When rhombohedral Ag2 Ga1 Pt1 Sc4 (space group R-3m, #166) is calculated with TM (remark: doubtful: it includes the strain energy of another functional's geometry), the formation energy is -0.6 eV per atom.
We ran r2SCAN on rhombohedral As6 Ga4 In3 Sb1 (space group R3m, #160) (ε_biax = +2% in the (0001) plane, all other strains zero) and found that its energy relative to the unstrained cell is 9.015 meV/atom and its mean in-plane stress, positive in tension is 2.723 GPa.
When rhombohedral Fe3 Ni5 (space group R-3m, #166) (pressurized to 5 GPa) is calculated with PET-OMat-S (machine-learned potential), the volume is 10 Å³ per atom.
We ran GAM on tetragonal Ru2 Se7 Sr3 (space group I4/mmm, #139) and found that its calculated band gap is 0.0 eV.
We ran MS-PBEl on monoclinic Nb1 Se3 Te1 Zr1 (space group Pm, #6) ((001) biaxial strain, ε = +3%) and found that its density of states within about 0.4 eV of the Fermi level is 0.558 states/eV per atom.
When rhombohedral Pt1 S6 Se2 Zr3 (space group R-3m, #166) is calculated with WC, the volume is 22 Å³ per atom.
We ran PBEsol on tetragonal In4 Ni3 Sn1 (space group P4mm, #99) and found that its volume is 18 Å³ per atom.
When Nb2VSnSe8 (space group P3m1) is calculated with rev-vdW-DF2, the volume is 23 Å³ per atom.
When orthorhombic Cu1 Y1 (space group Cmcm, #63) is calculated with r2SCAN, the density of states within about 0.2 eV of the Fermi level is 0.780 states/eV per atom, the mean Fermi velocity is 3.426 10⁵ m/s, the shear modulus (Hill average) is 16.02 GPa, the Young's modulus (Hill average) is 44.68 GPa, the Poisson's ratio (Hill average) is 0.394 and the longitudinal speed of sound in a polycrystal is 3.953 km/s. Measurements on Cu1 Y1 (Pm-3m) find a Poisson's ratio of 0.3 (from measured elastic constants).
We ran r2SCAN on orthorhombic Si1 Zr2 (space group Pnma, #62) and found that its density is 5.874 g/cm³, its mean distance to the nearest neighbour is 2.754 Å, its lattice constant a is 7.108 Å, its lattice constant b is 3.886 Å, its lattice constant c is 8.619 Å and its shortest distance from Zr to another atom is 2.718 Å. Measurements on Si1 Zr2 (Al2Cu type, I4/mcm) find a density of 6.04 g/cm³.
When tetragonal Ni1 Pt3 Si4 Sr2 (space group P-4m2, #115) is calculated with PET-OMat-S (machine-learned potential) (remark: without LO-TO splitting), the highest zone-center phonon frequency is 318 cm⁻¹.
We ran HSE06 on hexagonal Ba2 I6 Sr1 (space group P-62m, #189) (+1.6% uniaxial deformation along [11-20], cell otherwise fixed) and found that its mean distance to the nearest neighbour is 3.546 Å, its shortest distance from Ba to its first shell of neighbours is 3.511 Å and its longest distance from Ba to its first shell of neighbours is 3.811 Å.
When monoclinic Bi3 O14 Sb1 Sr4 (space group C2/m, #12) is calculated with r2SCAN, the volume is 15 Å³ per atom.
When trigonal Al1 As1 S1 Si1 (space group P3m1, #156) ((0001) biaxial strain, ε = +0.5%) is calculated with rMGGAC, the onset of strong absorption (10 per μm) is 3.183 eV, the reflectance at 589 nm is 22.52 %, the refractive index at 589 nm is 2.806, the extinction coefficient at 589 nm is 0.000, the refractive index at 193 nm is 2.156 and the extinction coefficient at 193 nm is 1.751.
We ran r2SCAN on trigonal Ba3 Co1 La6 Ru2 (space group P-31m, #162) and found that its calculated band gap is 0.0 eV.
When orthorhombic Al4 Cu1 Ru3 (space group Cmmm, #65) is calculated with r2SCAN, the volume is 13 Å³ per atom.
When tetragonal Cu2 Mo1 Pt3 (space group P4/mmm, #123) ((001) biaxial strain, ε = +1%) is calculated with vdW-DF-C09, the density of states within about 0.2 eV of the Fermi level is 0.622 states/eV per atom.
We ran rVV10 on monoclinic C20H18 (space group C2, #5) and found that its volume is 9 Å³ per atom. When C20H18 (C2) is measured, the volume is 9.16 Å³/atom (130 K, diffraction).
When triclinic Nb2 O5 (space group P-1, #2) (pressurized to 8 GPa) is calculated with r2SCAN+rVV10, the hole mass (harmonic mean over directions) is 1.076 m_e.
We ran PBEsol on tetragonal Fe1 Ga1 Hf1 Pd1 (space group I-4m2, #119) ([001]–[110] shear strain: +2.4%) and found that its net magnetic moment is 0.0 μB per atom.
When trigonal Cr1 O8 Rb1 Se2 (space group P-3, #147) is calculated with PET-OMat-S (machine-learned potential), the shear modulus (Hill average) is 18.61 GPa, the Young's modulus (Hill average) is 44.36 GPa, the elastic constant C11 is 64.90 GPa, the elastic constant C12 is 9.67 GPa, the elastic constant C13 is 13.83 GPa and the elastic constant C33 is 27.10 GPa.
We ran PBEsol on tetragonal Co1 Ni7 Si2 (space group I4/mmm, #139) (remark: not the ground state; doubtful) and found that its formation energy is -0.2 eV per atom.
We ran LAK on W2Re3S6Se4 (space group Cm) and found that its density of states within about 0.4 eV of the Fermi level is 0.309 states/eV per atom.
We ran PBEsol on Pb2SnZn2Te5 (space group R3m) and found that its density is 7.640 g/cm³, its mean distance to the nearest neighbour is 3.011 Å, its lattice constant a is 4.280 Å, its lattice constant c is 53.50 Å and its mean distance from the Zn site to its 6 nearest neighbours is 2.902 Å.
We ran PET-OMat-S (machine-learned potential) on hexagonal B2 Co3 Mo1 (space group P6/mmm, #191) and found that its bulk modulus is 255 GPa.
We ran HSE06+D3(BJ) on C12H4F4Br2O2 (space group P-1) (remark: doubtful: it includes the strain energy of another functional's geometry) and found that its formation energy is -0.4 eV per atom.
When monoclinic Al3 Ga1 In1 P7 Y2 (space group Cm, #8) is calculated with r2SCAN, the formation energy is -0.7 eV per atom.
When cubic K1 Rb1 S1 Zn1 (space group F-43m, #216) is calculated with DD-r2SCANH, the calculated smallest direct gap is 3.139 eV.
When orthorhombic Cu6 Ga1 Sb1 (space group Pmm2, #25) ([001]–[100] shear strain: +2.25%) is calculated with r2SCAN+rVV10, the density of states within about 0.2 eV of the Fermi level is 0.259 states/eV per atom.
We ran rVV10 on hexagonal Co4 Fe1 Pd1 (space group P6/mmm, #191) and found that its elastic constant C13 is 110.8 GPa, its elastic constant C33 is 313.3 GPa, its elastic constant C44 is 38.40 GPa, its largest spin moment on one atom is 2.750 μB, its magnetocrystalline anisotropy (positive for an easy axis) is -0.091 meV/atom and its magnetocrystalline anisotropy per volume (positive for an easy axis) is -1.196 MJ/m³.
When tetragonal As3 Be4 Rb1 (space group P4/mmm, #123) is calculated with r2SCAN, the shear modulus (Hill average) is 35.45 GPa, the Young's modulus (Hill average) is 85.90 GPa, the elastic constant C11 is 141.7 GPa, the elastic constant C12 is 6.90 GPa and the elastic constant C13 is 21.06 GPa.
We ran PET-OMat-S (machine-learned potential) on hexagonal Ge2 Ni3 Zr1 (space group P6_3/mmc, #194) and found that its bulk modulus is 156 GPa.